crystal & symmetry & system & theory & result & experiment \\
\hline
PbMoO$_{3}$ & Pm$\bar{3}$m & P = 20 GPa & r2SCAN & lattice constant a 3.888 Å; density 9.919 g/cm³; mean distance to the nearest neighbour 2.105 Å & PbMoO3 (Pm-3m) at ambient pressure: a = 3.999 Å (neutron powder diffraction at room temperature) \\
BiIn$_{2}$SbTe$_{6}$ & R3m & under biaxial strain of -1% in the (001) plane & PBE+D3(BJ) & strain normal to the (001) plane 1.328 % & - \\